First-principles data

PBEsol predicts that ZnMgCd4Se5Te (space group Cm, #8) (-2% biaxial strain in the (001) plane) has a cell volume per atom of 27 Å³ per atom.
MS0 predicts that Y2RhAgAl4 (space group Amm2) has a cell volume per atom of 19 Å³ per atom.
r²SCAN+rVV10 gives Zn4Mg3Se7 (space group R3, #146) a cell volume per atom of 24 Å³ per atom.
HSE12s predicts that In4AsSb3 (space group R3m, #160) has a cell volume per atom of 33 Å³ per atom.
SevenNet-l3i5 (machine-learned potential) predicts that 10H-ZnS (-1.6% biaxial strain in the (0001) plane) has a cell volume per atom of 20 Å³ per atom. Experiment gives unstrained ZnS (10-layer polytype, P63mc) a volume of 19.76 Å³/atom (diffraction).
PBEsol gives Zn3CdMg2Te6 (space group P3m1, #156) a cell volume per atom of 24 Å³ per atom.
rVV10 gives MoRe2S5Se (space group Cm, #8) a cell volume per atom of 19 Å³ per atom.
PBEsol predicts that HfVCN (space group I-4m2, #119) has a cell volume per atom of 10 Å³ per atom.